DFT results

Within LDA, PbOS (space group P4/nmm) is found to have an electronic density of states near the Fermi level (within about 0.2 eV) of 0.745 states/eV per atom.
CeGa2Al2 (space group I4/mmm, #139) was studied in PBE (remark: doubtful), where its electronic density of states near the Fermi level (within about 0.2 eV) equals 1.317 states/eV per atom and its spin polarization P close to the Fermi level equals 59.37 %.
NbMoN2 (space group Imm2) was studied in PBE, where its electronic density of states near the Fermi level (within about 0.2 eV) equals 0.372 states/eV per atom.
Within WC, a sheet of NiFI is found to have an electronic density of states near the Fermi level (within about 0.2 eV) of 0.357 states/eV per atom, a spin polarization P close to the Fermi level of -29.74 % and a maximum spin magnetic moment on a single atom of 1.352 μ_B.
AgGa4 (space group P-6m2) (on the lattice of AgAl4) was studied in r2SCAN, where its electronic density of states near the Fermi level (within about 0.2 eV) equals 0.313 states/eV per atom.
Within PBEsol, MnGaSe2Br (space group P2/m, #10) (remark: not the ground state) is found to have an electronic density of states near the Fermi level (within about 0.2 eV) of 0.234 states/eV per atom, a spin polarization P close to the Fermi level of 20.45 % and a maximum spin magnetic moment on a single atom of 4.087 μ_B.
Within PBEsol, NaCrN2 (space group I-42d, #122) (+1.6% biaxial strain in the (001) plane) is found to have an electronic density of states near the Fermi level (within about 0.2 eV) of 0.507 states/eV per atom, a spin polarization P close to the Fermi level of 15.77 % and a maximum spin magnetic moment on a single atom of 0.754 μ_B.
Within PBE, TaNb3CN3 (space group Pmm2, #25) (-0.5% uniaxial strain along [001]) is found to have an electronic density of states near the Fermi level (within about 0.2 eV) of 0.368 states/eV per atom, a strain-induced change in total energy of 0.358 meV per atom and an axial stress under uniaxial loading (tensile positive) of -2.322 GPa.
Within PBEsol, MnPtSn (space group P42/mmc) is found to have an electronic density of states near the Fermi level (within about 0.2 eV) of 0.478 states/eV per atom, a spin polarization P close to the Fermi level of -17.12 % and a maximum spin magnetic moment on a single atom of 3.946 μ_B. When MnPtSn (cubic half-Heusler, F-43m) is measured, the ordered moment is 3.52 μB (for Mn, 2 K, powder neutron diffraction).
Within r2SCAN, ordered GaSb0.75As0.25 (space group R3m, #160) (remark: doubtful) is found to have an electronic density of states near the Fermi level (within about 0.2 eV) of 0.020 states/eV per atom.
K2Sn2H5Br (space group P4/mmm) (at 1 GPa) was studied in PBE (remark: doubtful), where its electronic density of states near the Fermi level (within about 0.2 eV) equals 0.062 states/eV per atom.
Within PBEsol, CoNiCuAl (space group F-43m, #216) (remark: not the ground state) is found to have an electronic density of states near the Fermi level (within about 0.2 eV) of 1.217 states/eV per atom, a mean Fermi speed of 2.250 10⁵ m/s, a spin polarization P close to the Fermi level of -58.27 % and a maximum spin magnetic moment on a single atom of 0.804 μ_B.
Within PBEsol, Ti (space group Fm-3m) is found to have an electronic density of states near the Fermi level (within about 0.2 eV) of 1.638 states/eV per atom and a mean Fermi speed of 3.576 10⁵ m/s.
Within PBE, HfWO4 (space group P4/mmm, #123) (+3% biaxial strain in the (110) plane) is found to have an electronic density of states near the Fermi level (within about 0.2 eV) of 0.923 states/eV per atom, a strain-induced change in total energy of 32.56 meV per atom and an average of the two in-plane principal stresses (tension taken as positive) of 15.40 GPa.
Within WC, AgNiAsI (space group R3m, #160) is found to have an electronic density of states near the Fermi level (within about 0.2 eV) of 0.652 states/eV per atom and a mean Fermi speed of 3.752 10⁵ m/s.
Within rev-vdW-DF2, WSbI (space group P-6m2, #187) is found to have an electronic density of states near the Fermi level (within about 0.2 eV) of 0.932 states/eV per atom.
CoNiIn (space group P3m1) (+3% biaxial strain in the (0001) plane, other dimensions held) was studied in LAK, where its electronic density of states near the Fermi level (within about 0.2 eV) equals 0.518 states/eV per atom, its spin polarization P close to the Fermi level equals -37.68 % and its maximum spin magnetic moment on a single atom equals 1.711 μ_B.
Within PBE, CuSe3 (space group P4/mmm) (remark: doubtful) is found to have an electronic density of states near the Fermi level (within about 0.2 eV) of 0.361 states/eV per atom.
Ga2NP (space group P3m1) (-3% biaxial strain in the (0001) plane) was studied in revPBE, where its electronic density of states near the Fermi level (within about 0.2 eV) equals 0.094 states/eV per atom.
Ti2IrPtSi4 (space group Pm) (+1.5% biaxial strain in the (100) plane) was studied in LDA, where its electronic density of states near the Fermi level (within about 0.2 eV) equals 0.475 states/eV per atom, its strain-induced change in total energy equals 5.895 meV per atom and its average of the two in-plane principal stresses (tension taken as positive) equals 4.434 GPa.
Au (-2.25% biaxial strain in the (001) plane, other dimensions held) was studied in r2SCAN, where its electronic density of states near the Fermi level (within about 0.2 eV) equals 0.263 states/eV per atom, its mean Fermi speed equals 14.44 10⁵ m/s, its strain-induced change in total energy equals 19.61 meV per atom and its average of the two in-plane principal stresses (tension taken as positive) equals -8.345 GPa.
Na6CTe (space group Pmmm) was studied in PBEsol, where its electronic density of states near the Fermi level (within about 0.2 eV) equals 0.261 states/eV per atom.
Within WC, GdPt3 (space group Pm-3m, #221) (on the lattice of GdIr3) is found to have an electronic density of states near the Fermi level (within about 0.2 eV) of 0.623 states/eV per atom, a mean Fermi speed of 4.387 10⁵ m/s, a spin polarization P close to the Fermi level of -3.12 % and a maximum spin magnetic moment on a single atom of 6.927 μ_B.
Within PBEsol, Heusler MnCo2Si (space group Fm-3m, #225) is found to have an electronic density of states near the Fermi level (within about 0.2 eV) of 0.302 states/eV per atom, a mean Fermi speed of 5.174 10⁵ m/s, a spin polarization P close to the Fermi level of 97.05 %, a maximum spin magnetic moment on a single atom of 2.936 μ_B, a direction-averaged Drude plasma frequency of 4.670 eV and a direction-averaged ρλ of 12.74 10⁻¹⁶ Ω m². Measurements on MnCo2Si (Fm-3m) find an ordered moment of 3.6 μB (L21, for Mn).